First-principles data

PBE run on HfZrO4 in I-4m2, (100) surface, 6.0 Å film finished: conduction band minimum below the vacuum level = 2.9 eV
PBE+D3(BJ) run on rock-salt BaS(110) surface in Fm-3m, No. 225, 11.4 Å thin film finished: conduction band minimum below the vacuum level = 2.1 eV; vs measured: BaS (cubic, Fm-3m): electron affinity 0.84 eV (800 K)
HSE06 run on LiNbO3-type LiO3Ta(11-20) surface, 5.2 Å thin film finished: conduction band minimum below the vacuum level = 1.9 eV
vdW-DF-C09 run on GeS2Se2Sn in Pm, No. 6, two-dimensional (2D) nanosheet, 2 ML (remark: doubtful) finished: conduction band minimum below the vacuum level = 5.6 eV
r2SCAN run on pseudobrookite-type MgO5Ti2(001) surface, 15.0 Å thin film finished: conduction band minimum below the vacuum level = 3.7 eV
rev-vdW-DF2 run on SnGeSeTe in Pm, sheet, 1 layer (remark: doubtful) finished: conduction band minimum below the vacuum level = 4.4 eV
LDA run on Bi2InSbSe3Te3 in Cm, No. 8, two-dimensional (2D) nanosheet, 2 ML (remark: doubtful) finished: conduction band minimum below the vacuum level = 5.1 eV
PBE run on ordered HgSe0.5Te0.5(11-20) surface in P3m1, No. 156, 9.1 Å thin film finished: conduction band minimum below the vacuum level = 4.6 eV
r2SCAN run on wurtzite ZnO in P63mc, (10-10) surface, 5.7 Å film finished: conduction band minimum below the vacuum level = 4.3 eV; vs measured: electron affinity 4.6 eV ((10-10) face)
PBEsol run on Na2Li2TeSe in R3m, (11-20) surface, 4.7 Å film finished: conduction band minimum below the vacuum level = 2.0 eV
PBEsol run on HfTiSe4 in I41/amd, (110) surface, 6.2 Å film finished: conduction band minimum below the vacuum level = 5.1 eV
PBEsol run on I6SnZn, two-dimensional (2D) nanosheet finished: conduction band minimum below the vacuum level = 5.2 eV